Calculated properties

cadmium diarsenide (#98), (001) plane strained biaxially by +3% by PW91 -> softest optical mode frequency at q = 0 (negative if unstable) 48.77 cm-1
rocksalt cesium iodide, (001) plane strained biaxially by -3% by GGA-PBEsol -> softest optical mode frequency at q = 0 (negative if unstable) 55.28 cm-1
AgSn (P-6m2), on the lattice of AgAl by GGA-PBEsol -> softest optical mode frequency at q = 0 (negative if unstable) 102.0 cm-1
Al$_{4}$AsP$_{3}$ (#38), (001) plane strained biaxially by -2.4% by PET-OMat-S (machine-learned potential) -> softest optical mode frequency at q = 0 (negative if unstable) 70.95 cm-1
PbPd$_{2}$ (#194) by PET-MAD-S 1.6 (machine-learned potential) -> softest optical mode frequency at q = 0 (negative if unstable) -63.81 cm-1
C$_{2}$NbPb (#164) by PET-OMAD-S (machine-learned potential) -> softest optical mode frequency at q = 0 (negative if unstable) 21.95 cm-1
InGaSc2N4 (P3m1) by PET-OMAD-S (machine-learned potential) -> softest optical mode frequency at q = 0 (negative if unstable) 69.14 cm-1
LiPd (P-6m2), +3% biaxial strain in the (10-10) plane by r²SCAN -> softest optical mode frequency at q = 0 (negative if unstable) 150.2 cm-1
Ga$_{2}$Li$_{2}$Sr (#139), (001) plane strained biaxially by +1% by GGA-PBEsol -> softest optical mode frequency at q = 0 (negative if unstable) 71.76 cm-1
O$_{6}$SnTi$_{2}$ (#21) by GGA-PBE -> softest optical mode frequency at q = 0 (negative if unstable) -31.38 cm-1, mean high-frequency relative permittivity 3.183
Pt2Mo-type VNi2 (Immm), -2% uniaxial strain along [100] by MEAM (force field) (remark: doubtful: it relaxed to a cell whose proportions differ from the given one's by over 8%) -> softest optical mode frequency at q = 0 (negative if unstable) 234.9 cm-1
AlIn$_{2}$N$_{4}$Sc (#111) by MACE-MPA-0+D3(BJ) (machine-learned potential) -> softest optical mode frequency at q = 0 (negative if unstable) 105.6 cm-1
AsB$_{3}$ (#8) by rVV10 -> softest optical mode frequency at q = 0 (negative if unstable) 188.2 cm-1
beta-antimony tetroxide (#15), +3% axial strain along [100] at fixed cross-section by PET-OMAD-S+D3(BJ) (machine-learned potential) -> softest optical mode frequency at q = 0 (negative if unstable) 75.56 cm-1
I$_{6}$Na$_{2}$Pd (#139) by MACE-MPA-0 (machine-learned potential) (remark: doubtful: it relaxed to a cell whose proportions differ from the given one's by over 8%) -> softest optical mode frequency at q = 0 (negative if unstable) -57.66 cm-1
AgPt$_{2}$Zn (#47), +2% biaxial (100) strain at constant perpendicular cell length by GGA-PBEsol -> softest optical mode frequency at q = 0 (negative if unstable) 67.61 cm-1
Al$_{2}$CaO$_{6}$Ti (#123) by MACE-MPA-0 (machine-learned potential) -> softest optical mode frequency at q = 0 (negative if unstable) -321.1 cm-1
NaBa2Ta3O10 (P4/mmm) by SevenNet-l3i5+D3(BJ) (machine-learned potential) -> softest optical mode frequency at q = 0 (negative if unstable) -95.45 cm-1
CGe$_{3}$ (#10) by PET-OMat-S (machine-learned potential) -> softest optical mode frequency at q = 0 (negative if unstable) 47.19 cm-1
KSrCO3F (P-6m2), +3% biaxial strain in the (11-20) plane by GGA-PBE -> softest optical mode frequency at q = 0 (negative if unstable) 65.39 cm-1, mean high-frequency relative permittivity 2.270, direction-averaged n(0) 1.507
TeSO6 (R-3) by GGA-PBEsol -> softest optical mode frequency at q = 0 (negative if unstable) 242.3 cm-1, mean high-frequency relative permittivity 6.324, direction-averaged n(0) 2.515
HfZrTi2Si4 (Pmm2) by MACE-MPA-0 (machine-learned potential) -> softest optical mode frequency at q = 0 (negative if unstable) 67.73 cm-1
ThCr2Si2-type As$_{2}$LaPd$_{2}$, (001) plane strained biaxially by +2% by PET-OMAD-S (machine-learned potential) -> softest optical mode frequency at q = 0 (negative if unstable) -34.09 cm-1
β-Sn (I41/amd) by PET-OMAD-S (machine-learned potential) -> softest optical mode frequency at q = 0 (negative if unstable) 40.87 cm-1
AlMo$_{2}$Ti (#225) by MACE-MPA-0 (machine-learned potential) -> softest optical mode frequency at q = 0 (negative if unstable) -75.28 cm-1
AsCa$_{2}$Cl (#156) by PET-MAD-S 1.6 (machine-learned potential) -> softest optical mode frequency at q = 0 (negative if unstable) 90.39 cm-1
WC-type molybdenum monocarbide by LDA -> softest optical mode frequency at q = 0 (negative if unstable) 561.2 cm-1
Cu2ScAlO4 (P-3m1) by r2SCAN+rVV10 -> softest optical mode frequency at q = 0 (negative if unstable) 60.27 cm-1
Pt$_{2}$TlZn (#123) by PET-OMat-S (machine-learned potential) -> softest optical mode frequency at q = 0 (negative if unstable) 38.15 cm-1
BST50 (#99), at the lattice parameters of SrPbTi$_{2}$O$_{6}$ by GGA-PBEsol -> softest optical mode frequency at q = 0 (negative if unstable) 86.84 cm-1, mean high-frequency relative permittivity 6.270, direction-averaged n(0) 2.504; vs expt.: Ba0.5Sr0.5TiO3 (alloy, Pm-3m): electronic permittivity 5.48 (298 K, square of refractive index, film deposited at 50% OMR, refractive index squared), refractive index 2.37 (film, at 600 nm, 298 K)
C$_{2}$SiSn (#115), (001) plane strained biaxially by +0.8% by GGA-PBE -> softest optical mode frequency at q = 0 (negative if unstable) 231.4 cm-1, mean high-frequency relative permittivity 8.639, direction-averaged n(0) 2.939
tetragonal PbTiO3 (P4mm) by RPBE+U (remark: doubtful: it relaxed to a cell whose proportions differ from the given one's by over 8%) -> softest optical mode frequency at q = 0 (negative if unstable) 90.17 cm-1, mean high-frequency relative permittivity 5.427, direction-averaged n(0) 2.330, optical birefringence (extraordinary minus ordinary) 0.019; vs expt.: electronic permittivity 7 (300 K), refractive index 2.668 (ceramic, at 633 nm, 300 K, ellipsometry)